Calculated properties

Q: What does SevenNet-l3i5 (machine-learned potential) give for thallium strontium lead selenide (Tl2SrPb2Se4) (C2/m) (remark: doubtful: it relaxed to a cell whose proportions differ from the given one's by over 8%)?
A: The softest optical mode frequency at q = 0 (negative if unstable) is 12.72 cm-1.

Q: What does PBEsol give for indium aluminum nitride (InAl4N5) (R3m)?
A: The softest optical mode frequency at q = 0 (negative if unstable) is 79.20 cm-1, the average high-frequency dielectric constant is 5.286, the average lattice thermal conductivity at 300 K is 82.78 W/(m·K), the κ_L perpendicular to c at 300 K is 112.4 W/(m·K), the mean κ_lat of the monoisotopic crystal at T = 300 K is 83.09 W/(m·K) and the mean long-wavelength refractive index is 2.299.
In experiments on Al0.8In0.2N (alloy, P63mc), the electronic permittivity is 4.57 (film, in the basal plane, 300 K, spectroscopic ellipsometry).

Q: What does SevenNet-l3i5 (machine-learned potential) give for iron zinc tin oxide (FeZnSn2O6) (R3)?
A: The softest optical mode frequency at q = 0 (negative if unstable) is 97.17 cm-1.

Q: What does PBEsol give for lutetium zirconium nitride (LuZr3N4) (Pm-3m)?
A: The softest optical mode frequency at q = 0 (negative if unstable) is 171.6 cm-1, the electron-phonon coupling strength λ is 0.559 and the electron MFP at 300 K is 7.231 nm.

Task: estimate the PBEsol result for CdZn4Se5 (R3m).
Answer: softest optical mode frequency at q = 0 (negative if unstable) 30.32 cm-1

Q: What does HSE06 give for Rh2Zr3Cd (Fmmm) (on the lattice of Rh2CdIn3)?
A: The softest optical mode frequency at q = 0 (negative if unstable) is -88.77 cm-1.

Task: estimate the SG4 result for cubic gallium(III) arsenide (+3.6% [111] uniaxial strain, lateral dimensions fixed).
Answer: softest optical mode frequency at q = 0 (negative if unstable) 245.2 cm-1

Task: estimate the PBEsol result for In4AlAs3Sb2 (R3m) ((0001)-plane biaxial strain: -1.5%).
Answer: softest optical mode frequency at q = 0 (negative if unstable) 25.99 cm-1

Q: What does r²SCAN give for the Nb-Pt-Pd compound Nb2PtPd3 (Pmm2)?
A: The softest optical mode frequency at q = 0 (negative if unstable) is 74.09 cm-1.

Task: estimate the rVV10 result for TiPtS2Se2 (P3m1) (uniaxially strained by -2% along [1-100]).
Answer: softest optical mode frequency at q = 0 (negative if unstable) 29.75 cm-1

Q: What does PBEsol give for Hf2Au2CuZnAl2 (P-4m2)?
A: The softest optical mode frequency at q = 0 (negative if unstable) is 12.65 cm-1.

Q: What does HSE06 give for yttrium zinc aluminum silicide (YZn2AlSi) (Imm2)?
A: The softest optical mode frequency at q = 0 (negative if unstable) is 86.96 cm-1.